{"compound": "InAuAgSb", "space_group": "P3m1", "method": "PET-OMat-S (machine-learned potential)", "arithmetic mean of the Voigt and Reuss shear moduli [GPa]": 15.35, "modulus of elasticity (Hill average) [GPa]": 42.74, "elastic stiffness constant C11 [GPa]": 81.23, "elastic stiffness constant C12 [GPa]": 68.55, "elastic stiffness constant C13 [GPa]": 44.99, "elastic stiffness constant C33 [GPa]": 116.1}
{"compound": "ZnMgSe2", "space_group": "R-3m", "method": "PBE", "arithmetic mean of the Voigt and Reuss shear moduli [GPa]": 42.79, "modulus of elasticity (Hill average) [GPa]": 105.8, "elastic stiffness constant C12 [GPa]": 37.92, "elastic stiffness constant C13 [GPa]": 39.68, "elastic stiffness constant C33 [GPa]": 118.3}
{"compound": "zinc-blende ZnSe", "space_group": "F-43m", "method": "PET-OMAD-S (machine-learned potential)", "arithmetic mean of the Voigt and Reuss shear moduli [GPa]": 27.90, "modulus of elasticity (Hill average) [GPa]": 72.82, "elastic stiffness constant C11 [GPa]": 85.18, "elastic stiffness constant C12 [GPa]": 50.90, "elastic stiffness constant C44 [GPa]": 38.66, "Hill-averaged Poisson ratio": 0.305, "experimental value": "shear modulus = 29.1 GPa, Young's modulus = 70.3 GPa (polycrystal, CVD material), C11 = 90.09 GPa (single crystal, 298 K), C12 = 50.6 GPa (298 K), C44 = 44 GPa (cubic, 293 K), Poisson's ratio = 0.28 (zinc blende)"}
{"compound": "YGa2N3", "space_group": "I-4m2", "method": "PET-OMAD-S (machine-learned potential)", "arithmetic mean of the Voigt and Reuss shear moduli [GPa]": 32.04, "modulus of elasticity (Hill average) [GPa]": 89.64, "elastic stiffness constant C11 [GPa]": 260.5, "elastic stiffness constant C12 [GPa]": 65.84, "elastic stiffness constant C13 [GPa]": 121.6, "elastic stiffness constant C33 [GPa]": 191.7}
{"compound": "NbP", "space_group": "I41md", "system": "12 GPa", "method": "PBEsol", "arithmetic mean of the Voigt and Reuss shear moduli [GPa]": 126.4, "modulus of elasticity (Hill average) [GPa]": 324.9, "elastic stiffness constant C11 [GPa]": 413.0, "elastic stiffness constant C12 [GPa]": 217.9, "elastic stiffness constant C13 [GPa]": 176.0, "elastic stiffness constant C33 [GPa]": 327.1, "experimental value": "NbP (tetragonal non-centrosymmetric, I41md) at ambient pressure: C11 = 350 GPa (single crystal, 77 K, ultrasound pulse-echo); NbP (tetragonal, I41md) at ambient pressure: C33 = 280 GPa (1.8 K, ultrasound pulse-echo with density)"}
{"compound": "CaCN2", "space_group": "R-3m", "system": "-0.75% biaxial strain in the (0001) plane", "method": "PBEsol", "arithmetic mean of the Voigt and Reuss shear moduli [GPa]": 19.36, "modulus of elasticity (Hill average) [GPa]": 53.65, "elastic stiffness constant C11 [GPa]": 106.0, "elastic stiffness constant C12 [GPa]": 41.30, "elastic stiffness constant C13 [GPa]": 59.52}
{"compound": "WNbCSi", "space_group": "Pmm2", "method": "PET-OMat-S (machine-learned potential)", "arithmetic mean of the Voigt and Reuss shear moduli [GPa]": 93.55, "modulus of elasticity (Hill average) [GPa]": 246.1, "Hill-averaged Poisson ratio": 0.315, "vL (polycrystal) [km s⁻¹]": 6.029, "polycrystalline transverse sound velocity [km s⁻¹]": 3.133, "elastic Debye temperature θD [K]": 435.2}
{"compound": "CsCl-type CsI", "space_group": "Pm-3m", "method": "AM05", "arithmetic mean of the Voigt and Reuss shear moduli [GPa]": 7.30, "modulus of elasticity (Hill average) [GPa]": 18.10, "elastic stiffness constant C11 [GPa]": 24.43, "elastic stiffness constant C12 [GPa]": 5.21, "elastic stiffness constant C44 [GPa]": 6.06, "experimental value": "shear modulus = 7.28 GPa (CsCl type, 295 K, Hill average of measured single-crystal constants, ultrasonic pulse), Young's modulus = 18 GPa (cubic, 293 K, polycrystal average from single-crystal data), C11 = 24.46 GPa (CsCl type, single crystal, 298 K, adiabatic), C12 = 7.93 GPa (single crystal, 4.2 K), C44 = 6.29 GPa (CsCl type, single crystal, 298 K)"}
{"compound": "CaAl2Si2-type Mg2BaAs2", "method": "PET-OMAD-S (machine-learned potential)", "arithmetic mean of the Voigt and Reuss shear moduli [GPa]": 32.47, "modulus of elasticity (Hill average) [GPa]": 79.12, "elastic stiffness constant C11 [GPa]": 88.15, "elastic stiffness constant C12 [GPa]": 28.97, "elastic stiffness constant C13 [GPa]": 25.15, "elastic stiffness constant C33 [GPa]": 86.59}
{"compound": "MgGeN2", "space_group": "R3m", "system": "under biaxial strain of +1.5% in the (0001) plane", "method": "PBEsol", "arithmetic mean of the Voigt and Reuss shear moduli [GPa]": 67.93, "modulus of elasticity (Hill average) [GPa]": 172.4, "elastic stiffness constant C11 [GPa]": 233.5, "elastic stiffness constant C12 [GPa]": 80.27, "elastic stiffness constant C13 [GPa]": 53.35, "elastic stiffness constant C33 [GPa]": 280.9}
{"compound": "Zn2CdSe2Te", "space_group": "P3m1", "method": "PET-OMAD-S (machine-learned potential)", "arithmetic mean of the Voigt and Reuss shear moduli [GPa]": 20.51, "modulus of elasticity (Hill average) [GPa]": 54.46, "elastic stiffness constant C11 [GPa]": 84.17, "elastic stiffness constant C12 [GPa]": 37.77, "elastic stiffness constant C13 [GPa]": 33.82, "elastic stiffness constant C33 [GPa]": 95.55}
{"compound": "Mg2Si", "space_group": "Fm-3m", "method": "PBEsol", "arithmetic mean of the Voigt and Reuss shear moduli [GPa]": 44.71, "modulus of elasticity (Hill average) [GPa]": 106.2, "elastic stiffness constant C11 [GPa]": 117.6, "elastic stiffness constant C12 [GPa]": 26.06, "elastic stiffness constant C44 [GPa]": 44.01, "frequency of the highest optical mode at Γ in the computed cell [cm^-1]": 325.2, "experimental value": "shear modulus = 47.6 GPa (Voigt average from measured stiffnesses), Young's modulus = 120 GPa (antifluorite), C11 = 121 GPa, C12 = 22 GPa, C44 = 46.4 GPa (single crystal, 298 K, adiabatic)"}
{"compound": "B2 CoAl", "space_group": "Pm-3m", "method": "PET-OMAD-S (machine-learned potential)", "arithmetic mean of the Voigt and Reuss shear moduli [GPa]": 114.3, "modulus of elasticity (Hill average) [GPa]": 283.0, "elastic stiffness constant C11 [GPa]": 287.0, "elastic stiffness constant C12 [GPa]": 126.5, "elastic stiffness constant C44 [GPa]": 144.9, "Hill-averaged Poisson ratio": 0.238, "experimental value": "Young's modulus = 300 GPa"}
{"compound": "ZnHgSe2", "space_group": "P3m1", "method": "PET-OMAD-S (machine-learned potential)", "arithmetic mean of the Voigt and Reuss shear moduli [GPa]": 19.08, "modulus of elasticity (Hill average) [GPa]": 51.30, "elastic stiffness constant C11 [GPa]": 77.41, "elastic stiffness constant C12 [GPa]": 43.50, "elastic stiffness constant C13 [GPa]": 38.66, "elastic stiffness constant C33 [GPa]": 100.9}
{"compound": "perovskite KMgF3", "space_group": "Pm-3m", "method": "PBE", "arithmetic mean of the Voigt and Reuss shear moduli [GPa]": 43.13, "modulus of elasticity (Hill average) [GPa]": 106.4, "elastic stiffness constant C11 [GPa]": 122.6, "elastic stiffness constant C12 [GPa]": 38.70, "elastic stiffness constant C44 [GPa]": 43.95, "experimental value": "shear modulus = 48.8 GPa, C11 = 138 GPa, C12 = 44.1 GPa (298 K, ultrasonic pulse superposition), C44 = 50 GPa (298 K, ultrasonic pulse superposition)"}
{"compound": "rutile MgF2", "method": "PBEsol", "arithmetic mean of the Voigt and Reuss shear moduli [GPa]": 50.64, "modulus of elasticity (Hill average) [GPa]": 129.6, "elastic stiffness constant C11 [GPa]": 132.9, "elastic stiffness constant C12 [GPa]": 88.55, "elastic stiffness constant C13 [GPa]": 62.06, "experimental value": "shear modulus = 54.7 GPa (298 K, ultrasonic pulse superposition), Young's modulus = 142 GPa (293 K), C11 = 138 GPa (single crystal), C12 = 90.03 GPa (single crystal, 300 K), C13 = 64.17 GPa (single crystal, 300 K)"}
{"compound": "Ga2InSb3", "space_group": "I-4m2", "method": "PBE", "arithmetic mean of the Voigt and Reuss shear moduli [GPa]": 24.71, "modulus of elasticity (Hill average) [GPa]": 62.16, "elastic stiffness constant C11 [GPa]": 79.01, "elastic stiffness constant C12 [GPa]": 17.79, "elastic stiffness constant C13 [GPa]": 31.11, "elastic stiffness constant C33 [GPa]": 66.72}
{"compound": "IrCu3", "space_group": "Pm-3m", "method": "PET-OMAD-S (machine-learned potential)", "arithmetic mean of the Voigt and Reuss shear moduli [GPa]": 64.68, "modulus of elasticity (Hill average) [GPa]": 174.8, "frequency of the highest optical mode at Γ in the computed cell [cm^-1]": 239.0, "ΔE_mix vs. Fm-3m Ir and Fm-3m Cu [meV atom⁻¹]": 125.2, "Hill-averaged Poisson ratio": 0.351, "vL (polycrystal) [km s⁻¹]": 4.625}
{"compound": "AuPt3", "space_group": "Pm-3m", "method": "PET-OMAD-S (machine-learned potential)", "arithmetic mean of the Voigt and Reuss shear moduli [GPa]": 40.05, "modulus of elasticity (Hill average) [GPa]": 113.8, "frequency of the highest optical mode at Γ in the computed cell [cm^-1]": 186.3, "ΔE_mix vs. Fm-3m Pt and Fm-3m Au [meV atom⁻¹]": 53.13, "Hill-averaged Poisson ratio": 0.420, "vL (polycrystal) [km s⁻¹]": 3.729}
{"compound": "VWC2", "space_group": "P-4m2", "method": "MACE-MPA-0 (machine-learned potential)", "arithmetic mean of the Voigt and Reuss shear moduli [GPa]": 27.86, "modulus of elasticity (Hill average) [GPa]": 79.63, "elastic stiffness constant C11 [GPa]": 246.4, "elastic stiffness constant C12 [GPa]": 164.2, "elastic stiffness constant C13 [GPa]": 161.4, "elastic stiffness constant C33 [GPa]": 222.6}
{"compound": "A15 V3Si", "space_group": "Pm-3n", "method": "PBEsol", "remark": "doubtful", "arithmetic mean of the Voigt and Reuss shear moduli [GPa]": 41.98, "modulus of elasticity (Hill average) [GPa]": 118.0, "Hill-averaged Poisson ratio": 0.406, "vL (polycrystal) [km s⁻¹]": 6.659, "polycrystalline transverse sound velocity [km s⁻¹]": 2.651, "elastic Debye temperature θD [K]": 384.6, "experimental value": "Young's modulus = 213 GPa (ultrasonic), Poisson's ratio = 0.298, longitudinal speed of sound = 7.116 km/s (ultrasonic), transverse speed of sound = 3.82 km/s (by ultrasound), Debye temperature = 530 K"}
{"compound": "Ag4Br3Cl", "space_group": "Pm-3m", "method": "GFN1-xTB (tight binding)", "arithmetic mean of the Voigt and Reuss shear moduli [GPa]": 9.61, "modulus of elasticity (Hill average) [GPa]": 27.23, "mixing energy relative to AgCl and AgBr in the Fm-3m structure [meV atom⁻¹]": -4.794, "Hill-averaged Poisson ratio": 0.417, "vL (polycrystal) [km s⁻¹]": 3.349, "polycrystalline transverse sound velocity [km s⁻¹]": 1.264}
{"compound": "B3As2Sb", "space_group": "I-4m2", "method": "PET-OMAD-S (machine-learned potential)", "arithmetic mean of the Voigt and Reuss shear moduli [GPa]": 88.61, "modulus of elasticity (Hill average) [GPa]": 213.4, "elastic stiffness constant C11 [GPa]": 250.5, "elastic stiffness constant C12 [GPa]": 33.06, "elastic stiffness constant C13 [GPa]": 73.75, "elastic stiffness constant C33 [GPa]": 220.7}
{"compound": "Al4OsRu3", "space_group": "Im-3m", "method": "PET-OMAD-S (machine-learned potential)", "arithmetic mean of the Voigt and Reuss shear moduli [GPa]": 102.1, "modulus of elasticity (Hill average) [GPa]": 264.2, "frequency of the highest optical mode at Γ in the computed cell [cm^-1]": 363.1, "mixing energy relative to OsAl and RuAl in the Pm-3m structure [meV atom⁻¹]": 0.446, "Hill-averaged Poisson ratio": 0.293, "vL (polycrystal) [km s⁻¹]": 6.083}